First-principles data

Crystal, Space group, Case, expt., Functional, Remark, Result
TiReS2Te2, P-6m2, -, -, PBE+D3(BJ), -, calculated density 7.646 g/cm³; mean nearest-neighbor separation 2.575 Å; lattice constant a 3.369 Å; lattice constant c 12.22 Å; average distance from the Ti site to its 6 nearest neighbors 2.445 Å
CdZnO₂, "P3m1, trigonal", -, -, LDA, -, calculated density 6.484 g/cm³; mean nearest-neighbor separation 1.994 Å; lattice constant a 3.331 Å; lattice constant c 5.590 Å; average distance from the Cd site to its 4 nearest neighbors 2.147 Å
HfRuTiN₃, "Imm2, orthorhombic", -, -, PBEsol, -, calculated density 9.605 g/cm³; mean nearest-neighbor separation 2.071 Å; lattice constant a 3.125 Å; b lattice parameter 4.142 Å; lattice constant c 9.870 Å; average distance from the Ru site to its 6 nearest neighbors 2.320 Å
SnHfSi2Se8, Pmmm, -, -, PBE, -, calculated density 5.450 g/cm³; mean nearest-neighbor separation 2.535 Å; lattice constant a 3.780 Å; b lattice parameter 8.744 Å; lattice constant c 9.082 Å; average first-shell bond length around the Se site 2.664 Å
Ge₂ZrHfO₆, "Pmm2, orthorhombic", -, -, PBEsol, -, calculated density 6.203 g/cm³; mean nearest-neighbor separation 2.045 Å; lattice constant a 3.992 Å; b lattice parameter 7.986 Å; lattice constant c 4.291 Å; average first-shell bond length around the Hf site 1.914 Å
MgAg₅P, "P4/mmm, tetragonal", -, -, PBEsol, -, calculated density 8.124 g/cm³; mean nearest-neighbor separation 2.655 Å; lattice constant a 4.217 Å; lattice constant c 6.835 Å; average first-shell bond length around the Ag site 2.773 Å
B1 mercury telluride, -, -, HgTe (F-43m): density = 8.17 g/cm³, PBEsol, -, calculated density 10.05 g/cm³; mean nearest-neighbor separation 3.004 Å; lattice constant a 6.008 Å; average distance from the Hg site to its 6 nearest neighbors 3.004 Å
TaCo₂Al, "P4/mmm, tetragonal", spins alternating (110) planes, -, PBEsol, -, calculated density 10.66 g/cm³; mean nearest-neighbor separation 2.545 Å
PdNi, "Fd3̄m, cubic", -, -, PBEsol, -, calculated density 10.78 g/cm³; mean nearest-neighbor separation 2.620 Å; lattice constant a 7.410 Å
CsCu₄Se₃, "P4/mmm, tetragonal", -, "a = 4.09, c = 10.07 Å", r2SCAN, -, calculated density 6.128 g/cm³; mean nearest-neighbor separation 2.589 Å; lattice constant a 4.076 Å; lattice constant c 10.18 Å; average distance from the Cs site to its 8 nearest neighbors 3.669 Å
BaLaC₁₂, "P4/mmm, tetragonal", -, -, rev-vdW-DF2, -, calculated density 3.340 g/cm³; mean nearest-neighbor separation 1.566 Å; lattice constant a 4.384 Å; lattice constant c 10.87 Å; average distance from the Ba site to its 16 nearest neighbors 3.049 Å
YGaN₂, "R3̄m, rhombohedral", -, -, PBE, -, calculated density 6.340 g/cm³; mean nearest-neighbor separation 2.276 Å; lattice constant a 3.314 Å; lattice constant c 15.42 Å; average distance from the Ga site to its 6 nearest neighbors 2.247 Å
CdHg₂Zn₃Se₆, "Cm, monoclinic", -, -, PBEsol, -, calculated density 6.436 g/cm³; mean nearest-neighbor separation 2.508 Å; lattice constant a 21.74 Å; b lattice parameter 4.136 Å; lattice constant c 6.793 Å; conventional unit-cell parameter β 90.05 °
Sb2GaP3, Imm2, -, -, PBEsol, -, calculated density 5.295 g/cm³; mean nearest-neighbor separation 2.498 Å; lattice constant a 3.881 Å; b lattice parameter 15.84 Å; average distance from the Sb site to its 4 nearest neighbors 2.690 Å
SnHfO4, Cmmm, -, -, PBEsol, -, calculated density 8.084 g/cm³; mean nearest-neighbor separation 2.072 Å; lattice constant a 6.786 Å; b lattice parameter 6.835 Å; lattice constant c 3.199 Å; average distance from the Hf site to its 6 nearest neighbors 2.083 Å
antiperovskite Sr3PbO, Pm-3m, -, a = 5.151 Å (cubic antiperovskite), PBEsol, -, calculated density 6.031 g/cm³; mean nearest-neighbor separation 2.769 Å; lattice constant a 5.115 Å; average distance from the Sr site to its 2 nearest neighbors 2.558 Å
Ti₂Sn₃O₁₀, "P4̄2₁m, tetragonal", -, -, PBE, -, calculated density 5.734 g/cm³; mean nearest-neighbor separation 2.007 Å; lattice constant a 4.752 Å; lattice constant c 15.70 Å
In₃Al₅P₈, "P3m1, trigonal", -, -, r2SCAN, -, calculated density 3.377 g/cm³; mean nearest-neighbor separation 2.407 Å; lattice constant a 3.971 Å; lattice constant c 26.19 Å; average distance from the P site to its 4 nearest neighbors 2.441 Å
PtAg, "Pm3̄m, cubic", -, -, PBEsol, -, calculated density 15.95 g/cm³; mean nearest-neighbor separation 2.736 Å; lattice constant a 3.159 Å; shortest Pt–X distance (X any atom) 2.736 Å
Rb₅Cl₄I, "P4/mmm, tetragonal", -, -, PBE, -, calculated density 2.912 g/cm³; mean nearest-neighbor separation 3.397 Å; lattice constant a 9.703 Å; lattice constant c 4.216 Å; average first-shell bond length around the Rb site 3.505 Å
bcc sodium, -, -, "density = 0.97 g/cm³ (bcc), a = 4.291 Å (cI2)", PBEsol, -, calculated density 1.065 g/cm³; mean nearest-neighbor separation 3.598 Å; lattice constant a 4.155 Å; average distance from the Na site to its 8 nearest neighbors 3.598 Å
zirconium monosilicide (ZrSi), "Pm3̄m, cubic", -, "ZrSi (FeB type, Pnma): density = 5.66 g/cm³", PBEsol, -, calculated density 5.607 g/cm³; mean nearest-neighbor separation 2.842 Å; lattice constant a 3.281 Å; shortest Zr–X distance (X any atom) 2.842 Å
Ge₂SbInS₅, "P3m1, trigonal", -, -, rev-vdW-DF2, -, calculated density 4.585 g/cm³; mean nearest-neighbor separation 2.652 Å; lattice constant a 3.852 Å; lattice constant c 15.28 Å; average distance from the In site to its 6 nearest neighbors 2.689 Å
rock-salt calcium sulfide, "Fm3̄m, cubic", -, "density = 2.602 g/cm³ (oldhamite, X-ray), a = 5.7 Å (rock salt)", r2SCAN, -, calculated density 2.581 g/cm³; mean nearest-neighbor separation 2.852 Å; lattice constant a 5.705 Å; average distance from the Ca site to its 6 nearest neighbors 2.852 Å
ZrHfPtSe₆, "R3, rhombohedral", -, -, rev-vdW-DF2, -, calculated density 7.204 g/cm³; mean nearest-neighbor separation 2.602 Å; lattice constant a 6.334 Å; lattice constant c 18.68 Å; average distance from the Hf site to its 6 nearest neighbors 2.666 Å
GeSSe, "P3m1, trigonal", -, GeSSe (α): density = 4 g/cm³, PBE+D3(BJ), -, calculated density 4.898 g/cm³; mean nearest-neighbor separation 2.480 Å; lattice constant a 3.507 Å; lattice constant c 5.845 Å; average distance from the Ge site to its 6 nearest neighbors 2.493 Å
PtCoCuAl, "P4mm, tetragonal", -, -, PBE, -, calculated density 11.04 g/cm³; mean nearest-neighbor separation 2.513 Å; lattice constant a 2.903 Å; lattice constant c 6.148 Å; average distance from the Pt site to its 13 nearest neighbors 2.751 Å
Ba₂MgIrO₆, "Fm3̄m, cubic", -, -, PBE, not the ground state, calculated density 7.136 g/cm³; mean nearest-neighbor separation 2.167 Å; lattice constant a 8.176 Å; average distance from the Ba site to its 12 nearest neighbors 2.892 Å
Ce₂InO₂, "I4/mmm, tetragonal", -, -, PBEsol, -, calculated density 7.058 g/cm³; mean nearest-neighbor separation 2.526 Å; lattice constant a 3.925 Å; lattice constant c 13.04 Å; average distance from the In site to its 22 nearest neighbors 3.762 Å
Rb₂AuGaBr₆, "Fm3̄m, cubic", -, -, PBEsol, -, calculated density 5.067 g/cm³; mean nearest-neighbor separation 2.838 Å; lattice constant a 10.63 Å; average first-shell bond length around the Br site 2.590 Å
In2Ga3Sb5, C2, -, -, PBE, -, calculated density 5.358 g/cm³; mean nearest-neighbor separation 2.730 Å; lattice constant a 14.23 Å; b lattice parameter 6.385 Å; lattice constant c 10.07 Å; conventional unit-cell parameter β 134.8 °
CuAuSn₈, "C222, orthorhombic", -, -, PBEsol, -, calculated density 8.341 g/cm³; mean nearest-neighbor separation 2.773 Å; lattice constant a 6.433 Å; b lattice parameter 11.61 Å; lattice constant c 6.450 Å; average distance from the Cu site to its 8 nearest neighbors 2.765 Å